Computed values

tetragonal LaCoNiP₂ [#119], (100) surface plane, 3.8-Å-thick slab
functional: r2SCAN
computed VBM–CBM gap: 0.00 eV

orthorhombic Fe₂PdAl₂B₂ [#65], (100) surface plane, 5.8-Å-thick slab
functional: PBEsol+DMFT
computed VBM–CBM gap: 0.00 eV

orthorhombic NbCuSn [#62], (010) surface plane, 3.9-Å-thick slab
functional: HSE06
computed VBM–CBM gap: 0.00 eV

Ti8Ir2Ga [C2/m], (110) surface, 12.3 Å film
functional: HSE06
computed VBM–CBM gap: 0.00 eV

Pt₂NiAg, film with its surfaces parallel to the (112̄0) planes, ≈8-Å-thick layer
functional: PBEsol
computed VBM–CBM gap: 0.00 eV

tetragonal Ra₂GeO₄ [#139], (100) surface plane, 10.1-Å-thick slab
functional: HSE06
computed VBM–CBM gap: 2.15 eV

tetragonal BaMgO₂ [#129], (100) surface plane, 11.8-Å-thick slab
functional: HSE06
computed VBM–CBM gap: 3.84 eV

trigonal RbK₅P₂ [#156], (112̄0) surface plane, 14.1-Å-thick slab
functional: HSE06
computed VBM–CBM gap: 0.40 eV

CrMnAl2 [P4mm], (110) surface, 8.2 Å film
functional: vdW-DF2
computed VBM–CBM gap: 0.00 eV

monoclinic Ca₅LaN₄ [#12], (100) surface plane, 15.2-Å-thick slab
functional: v2-sregTM
computed VBM–CBM gap: 0.00 eV

NbPd₂, film with its surfaces parallel to the (010) planes, ≈10-Å-thick layer
functional: HSE06
computed VBM–CBM gap: 0.00 eV

Ca2ZrO4 [Pbam]
functional: LDA
computed VBM–CBM gap: 3.76 eV

CdHg2SeTe2 [Cmc21], (010) surface, 7.8 Å film
functional: r2SCAN+D4
computed VBM–CBM gap: 1.16 eV

HfPt7 [I4/mmm], (100) surface, 3.9 Å film
functional: HSE06
computed VBM–CBM gap: 0.00 eV

trigonal Co₂Ni₃Cu [#164], (0001) surface plane, 18.2-Å-thick slab
functional: r2SCAN+rVV10
computed VBM–CBM gap: 0.00 eV

MgLaPt4Al2 [R-3m]
functional: HSE06
computed VBM–CBM gap: 0.00 eV

monoclinic Cu₄SiGeSe₆ [#8]
functional: r2SCAN
computed VBM–CBM gap: 0.42 eV

TaNb3W4 [I4mm]
functional: WC
computed VBM–CBM gap: 0.00 eV

tetragonal YNi₂Zn₄ [#136], (001) surface plane, 4.0-Å-thick slab
functional: optPBE-vdW
computed VBM–CBM gap: 0.00 eV

rhombohedral Sn₆CuAg₅ [#148]
functional: r2SCAN
computed VBM–CBM gap: 0.00 eV

hexagonal BaBrI [#189]
functional: r2SCAN-L
computed VBM–CBM gap: 3.68 eV
expt.: BaBrI (Pnma): optical gap 5.35 eV (exciton peak in VUV luminescence excitation spectrum)

tetragonal MgAg₂GeTe₄ [#121], (100) surface plane, 9.5-Å-thick slab
functional: PBEsol
computed VBM–CBM gap: 0.40 eV

NaMnSi2O6 [C2/c], (001) surface, 10.4 Å film
functional: r2SCAN
computed VBM–CBM gap: 0.00 eV

tetragonal ScFeSi [#129]
functional: HSE12s
computed VBM–CBM gap: 0.00 eV